1. MgZnGeO4 (I212121), +2.4% uniaxial strain along [010]: rigid-ion Morse (force field) volume 12.3 Å³ per atom
2. ordered Sc$_{0.5}$Al$_{0.5}$N (P3m1): PET-OMAD-S+D3(BJ) (machine-learned potential) volume 12.0 Å³ per atom
3. InAlSe$_3$ (C2/m), under uniaxial strain of +4.5% in the [100] direction: GGA-PBEsol volume 24.3 Å³ per atom
4. WMoN3F3 (Cm): PET-OMat-S (machine-learned potential) volume 16.1 Å³ per atom
5. ordered WS$_{1.5}$Te$_{0.5}$ (P3m1), ordered, space group P3m1, 20% unlike pairs: PBE+D3(BJ) volume 18.8 Å³ per atom
6. vacancy-ordered double perovskite Cs2I6Pd, ε_[110] = +2%, uniaxial: GGA-PBEsol volume 39.0 Å³ per atom
7. Pb3Sb (Pm): PET-OMAD-S (machine-learned potential) volume 29.3 Å³ per atom
8. ordered K$_{0.5}$Li$_{0.5}$NbSe$_3$ (R32): GGA-PBEsol volume 23.6 Å³ per atom
9. LiAlO$_2$ (P6$_3$/mmc): vdW-DF-C09 volume 10.0 Å³ per atom [observed: LiAlO2 (P41212): volume 10.52 Å³/atom (diffraction)]
10. Ba$_2$CaSn$_3$O$_9$ (Amm2): MACE-MPA-0 (machine-learned potential) volume 14.3 Å³ per atom
11. ZrRuCo$_5$Ge$_6$ (Cmm2), biaxially strained by -1.5% in the (010) plane: MACE-MPA-0 (machine-learned potential) volume 13.5 Å³ per atom
12. ZnHfO$_3$ (R3c), biaxially strained by -2% in the (11$\bar{2}$0) plane: SevenNet-l3i5 (machine-learned potential) volume 11.6 Å³ per atom
13. BaPbZr$_2$O$_6$ (P4/mmm): PET-MAD-S 1.6 (machine-learned potential) volume 14.6 Å³ per atom
14. Ga$_2$Al$_2$N$_3$P (Pm): MACE-MPA-0 (machine-learned potential) volume 13.1 Å³ per atom
15. ordered Ta$_{0.5}$Nb$_{0.5}$C (P4/mmm): SCAN volume 11.1 Å³ per atom
16. ordered In$_{0.125}$Al$_{0.875}$N (P3m1), biaxially strained by +1% in the (10$\bar{1}$0) plane: GGA-PBEsol volume 11.2 Å³ per atom
17. 2H-CuInO2 (P63/mmc): PET-MAD-S 1.6 (machine-learned potential) volume 13.6 Å³ per atom [observed: CuInO2 (R-3m): volume 13.60 Å³/atom (diffraction)]
18. NbSi$_4$C$_5$ (I$\bar{4}$m2), under uniaxial strain of -0.5% in the [001] direction: GFN1-xTB (tight binding) volume 11.8 Å³ per atom
19. CaLaNi2S6 (Fm-3m): PET-OMat-S (machine-learned potential) volume 18.7 Å³ per atom
20. orthorhombic SiS$_2$ (Ibam): PBE+D3(BJ) volume 23.7 Å³ per atom [observed: volume 24.96 Å³/atom (diffraction)]
21. MnNi$_4$ (R$\bar{3}$m): MACE-MPA-0 (machine-learned potential) volume 11.1 Å³ per atom
22. 3R-MoSe$_2$, biaxially strained by -2% in the (0001) plane: GFN1-xTB (tight binding) (remark: doubtful: it relaxed to a cell whose proportions differ from the given one's by over 8%) volume 19.5 Å³ per atom
23. InGaCdO$_4$ (R3m): GGA-PBE volume 13.3 Å³ per atom
24. TiAl$_2$ (Fm$\bar{3}$m): GGA-PBE volume 19.9 Å³ per atom [observed: TiAl2 (Cmmm): volume 16.09 Å³/atom (diffraction)]
25. BiSbO$_4$ (P$\bar{1}$), under 5 GPa: GGA-PBEsol volume 12.9 Å³ per atom [observed: BiSbO4 (C2/c) at ambient pressure: volume 12.86 Å³/atom (293 K, diffraction)]
26. HfGe$_2$SiO$_8$ (Cmmm): r²SCAN volume 9.7 Å³ per atom
27. CuAlSi$_2$N$_4$ (I$\bar{4}$): PET-OMAD-S+D3(BJ) (machine-learned potential) volume 9.6 Å³ per atom
28. Co$_3$NiSi$_8$ (C2/m): GGA-PBE volume 12.9 Å³ per atom
29. KCdCl3 (Pm-3m): r2SCAN+rVV10 volume 27.5 Å³ per atom
30. B20 CoGe (P213): MACE-MPA-0 (machine-learned potential) volume 12.4 Å³ per atom
31. RbLaOSe (Pmm2): GGA-PBE volume 33.0 Å³ per atom
32. NiAuIn$_2$ (P2/m), biaxially strained by -1.5% in the (100) plane: PET-OMat-S (machine-learned potential) volume 20.1 Å³ per atom